First-principles data

Formula & Symmetry & observed & Theory & Remark & Result \\
\hline
(0001)-oriented Tl$_8$Ge$_5$O$_{14}$ surface & R$\bar{3}$c, rhombohedral & - & r2SCAN & - & surface energy 0.40 J/m2 \\
ordered Ni$_4$Ga$_{0.5}$Al$_{0.5}$ & Amm2, orthorhombic & - & r2SCAN & - & formation energy -0.27 eV/atom \\
Cs$_2$CaGeCl$_6$ & Fm$\bar{3}$m, cubic & - & r2SCAN & - & hole self-trapping energy 0.96 eV; depth of the self-trapped hole's level 2.20 eV \\
(011)-oriented Hf$_8$N surface & Pnnm, orthorhombic & - & r2SCAN & - & surface energy 2.10 J/m2 \\
TlDy$_{15}$O$_{23}$(O$_2$) & P1, triclinic & - & HSE06 & 4f levels left out & calculated least direct gap 4.16 eV; calculated band gap with spin-orbit coupling 4.09 eV \\
Ba$_2$SnTe$_4$ & Pbam, orthorhombic & - & r2SCAN+rVV10 & - & density 5.57 g/cm³; cohesive energy 3.77 eV/atom; states at Fermi level 0.123 per eV per atom \\
3R-zirconium dichloride & R3m, rhombohedral & volume = 21.33 Å³/atom (diffraction) & r2SCAN+rVV10 & - & volume 21.4 Å³/atom \\
CsRbK$_2$HfO$_4$ & Ima2, orthorhombic & - & r2SCAN+rVV10 & - & formation energy -2.23 eV/atom \\
β-tellurium trioxide & - & volume = 11.35 Å³/atom (diffraction) & r2SCAN+rVV10 & - & volume 11.3 Å³/atom \\
thallium bismuth sulfide & Fd$\bar{3}$m, cubic & TlBiS2 (R-3m): volume = 26.59 Å³/atom (295 K, diffraction) & r2SCAN & - & volume 27.0 Å³/atom \\
(11$\bar{1}$)-oriented Li$_4$Ca$_3$Si$_2$N$_6$ surface & P$\bar{1}$, triclinic & - & r2SCAN & - & surface energy 0.74 J/m2 \\
Ti$_2$FeCo$_3$GaGe & P3m1, trigonal & - & r2SCAN & - & formation energy -0.26 eV/atom \\
Hf$_3$CoPt$_2$SnSb$_2$ & Imm2, orthorhombic & - & r2SCAN & - & shear modulus 64 GPa; Young's modulus 167 GPa \\
Al11V4O24 & R3 & - & HSE06 & - & calculated band gap 2.39 eV \\
(10$\bar{1}$4)-oriented Sc$_7$Ta$_8$N$_{16}$ surface & R$\bar{3}$m, rhombohedral & - & r2SCAN & - & surface energy 1.41 J/m2 \\
Sr3AgAsO6 & R-3c & - & HSE06 & - & volume 13.9 Å³/atom \\